Computed values

vdW-DF3-opt2 gives Hg₂Zn₄S₃Se₃ (P3m1) (-1% uniaxial strain parallel to [0001]) a volume of 23.2 Å³ per atom.
rVV10 gives ZrSn₂S₃Se₃ (P3m1) a volume of 25.1 Å³ per atom.
LDA+U gives KCoO2 (P4/nmm) (remark: not the ground state) a volume of 13.6 Å³ per atom. In the lab, it shows a volume of 14.36 Å³/atom (diffraction).
LDA gives RhNiCu₂ (Pmm2) (remark: doubtful) a volume of 11.4 Å³ per atom.